{"formula": "WAu", "sg": "#221", "xc": "PBEsol", "cell volume per atom [Å^3/atom]": 16.4}
{"formula": "CaF2", "sg": "Fm-3m", "xc": "LDA", "cell volume per atom [Å^3/atom]": 12.9, "lab value": "volume = 13.50 Å³/atom (100 K, diffraction)"}
{"formula": "MnFe2F8", "sg": "#121", "xc": "HSE06", "remark": "not the ground state", "cell volume per atom [Å^3/atom]": 11.7}
{"formula": "TaAg2Pt2", "sg": "#8", "xc": "SevenNet-0 (machine-learned potential)", "cell volume per atom [Å^3/atom]": 16.6}
{"formula": "SrCu2Sn2", "sg": "P-1", "xc": "PBEsol", "cell volume per atom [Å^3/atom]": 21.7}
{"formula": "CdHg4Se5", "sg": "#82", "xc": "PET-OMAD-S (machine-learned potential)", "cell volume per atom [Å^3/atom]": 28.7}
{"formula": "TaCoCuAl", "sg": "#216", "xc": "r2SCAN", "cell volume per atom [Å^3/atom]": 13.2}
{"formula": "NiAuSn2", "sg": "Pmmn", "xc": "SevenNet-l3i5 (machine-learned potential)", "cell volume per atom [Å^3/atom]": 20.7}
{"formula": "MgPtPd4", "sg": "#65", "xc": "EAM (force field)", "cell volume per atom [Å^3/atom]": 15.5}
{"formula": "Ca3MgIn4", "sg": "#123", "xc": "MACE-MPA-0 (machine-learned potential)", "cell volume per atom [Å^3/atom]": 27.7}
{"formula": "Nb3WMo2", "sg": "#8", "xc": "r2SCAN", "cell volume per atom [Å^3/atom]": 16.7}
{"formula": "CuGa3Ge", "sg": "P3121", "xc": "PBEsol", "cell volume per atom [Å^3/atom]": 16.6}
{"formula": "rhombohedral BaCeO3", "sg": "R-3c", "xc": "PBEsol", "cell volume per atom [Å^3/atom]": 16.8, "lab value": "volume = 17.32 Å³/atom (diffraction)"}
{"formula": "Cs2NaScH6", "sg": "#225", "xc": "WC", "cell volume per atom [Å^3/atom]": 17.5}
{"formula": "AuRhGeSe4", "sg": "#74", "xc": "HSE06", "cell volume per atom [Å^3/atom]": 21.4}
{"formula": "Mg3La4Sc", "sg": "#123", "xc": "PBEsol", "cell volume per atom [Å^3/atom]": 29.8}